With PET-OMAD-S (machine-learned potential), we obtain for the lithium barium strontium phosphide Li₄BaSr₃P₄ (space group C2/m) a K_0 of 43 GPa. Calculations on the lanthanum iron cobalt phosphide LaFeCoP₂ (space group I-4m2) with hybrid DFT (HSE06) yield a K_0 of 142 GPa. Calculations on Ge4TeSeS4 (space group P1) with PET-MAD-S 1.6 (machine-learned potential) (remark: doubtful: it relaxed to a cell whose proportions differ from the given one's by over 8%) yield a K_0 of 9 GPa. Calculations on Na₃AgBr₃I (space group Pm-3m) with PET-OMAD-S (machine-learned potential) yield a K_0 of 24 GPa. Calculations on the cadmium zinc tungsten arsenide CdZn₂WAs₄ (space group I-42m) with MACE-MPA-0 (machine-learned potential) yield a K_0 of 61 GPa. Calculations on ZrTiSi₂O₈ (space group Immm) with DFT (r2SCAN) yield a K_0 of 261 GPa. Calculations on the gallium indium nitride Ga₅In₃N₈ (space group P3m1) with PET-OMAD-S (machine-learned potential) yield a K_0 of 155 GPa. With PET-OMAD-S (machine-learned potential), we obtain for Pb₄SeS₃ (space group Pm-3m) a K_0 of 53 GPa. Calculations on HgGeCl₆ (space group R-3) with optB88-vdW yield a K_0 of 34 GPa. With MACE-MPA-0 (machine-learned potential), we obtain for Ti6CuSn2 (space group P-62m) a K_0 of 117 GPa. With PET-MAD-S 1.6 (machine-learned potential), we obtain for ZnGeAsSb (space group Cc) a K_0 of 57 GPa. With DFT-PBEsol, we obtain for InGa₃P₃Sb (space group R3m) a K_0 of 68 GPa. Calculations on the W-Ta-Mo compound W₃Ta₄Mo₅ (space group Imm2) with PET-OMAD-S (machine-learned potential) yield a K_0 of 242 GPa. With vdW-DF3-opt2, we obtain for the Hf-W-Au compound Hf₂WAu (space group P4/mmm) a K_0 of 167 GPa. Calculations on NaPbSb (space group P63mc) with DFT-PBEsol yield a K_0 of 21 GPa. Calculations on Rh3P3I5F (space group P31m) with PET-MAD-S 1.6+D3(BJ) (machine-learned potential) yield a K_0 of 38 GPa. With DFT-PBEsol, we obtain for CdPbPAs (space group R3m) a K_0 of 51 GPa. With PET-OMat-S (machine-learned potential), we obtain for the Ir-Cu-Pd compound Ir₂Cu₂Pd (space group R-3m) a K_0 of 212 GPa. With DFT-PBEsol, we obtain for BaSr2Cu (space group P4mm) a K_0 of 17 GPa. Calculations on the Ta-Ni compound TaNi (space group P4/nmm) with DFT-PBEsol yield a K_0 of 230 GPa. Calculations on W3Ta (space group Pm-3n) with DFT-PBEsol yield a K_0 of 286 GPa. With SevenNet-l3i5+D3(BJ) (machine-learned potential), we obtain for BaCaGe₄O₁₀ (space group P1) a K_0 of 110 GPa. Calculations on the cobalt indium oxide CoInO₄ (space group P2₁/c) with DFT-PBEsol yield a K_0 of 126 GPa. With DFT-PBEsol, we obtain for the Sc-Hf-Sn compound ScHfSn (space group P4/nmm) a K_0 of 89 GPa. Calculations on MgNbGa2 (space group P4/mmm) with DFT-PBEsol yield a K_0 of 111 GPa. With PET-MAD-S 1.6 (machine-learned potential), we obtain for the potassium nitride KN₃ (space group R-3m) a K_0 of 18 GPa. Experimentally, KN3 (I4/mcm) has a bulk modulus of 18.6 GPa (powder, X-ray equation of state). With DFT (LDA), we obtain for the Mn-Pb compound MnPb₂ (space group I4/mcm) (remark: not the ground state) a K_0 of 51 GPa. Calculations on the La-Cu-Al compound LaCu₂Al (space group R-3m) with DFT-PBEsol yield a K_0 of 79 GPa. Calculations on Rb₄I₃BrF₄ (space group Amm2) with DFT-PBEsol yield a K_0 of 19 GPa. With PET-OMat-S (machine-learned potential), we obtain for Ca₂Os₂Ge₂C (space group C2/m) a K_0 of 91 GPa. Calculations on KTlGe₂Br₆ (space group R3) with MACE-MPA-0 (machine-learned potential) yield a K_0 of 7 GPa. Calculations on GaPSiS (space group P3m1) with PET-OMat-S+D3(BJ) (machine-learned potential) yield a K_0 of 41 GPa.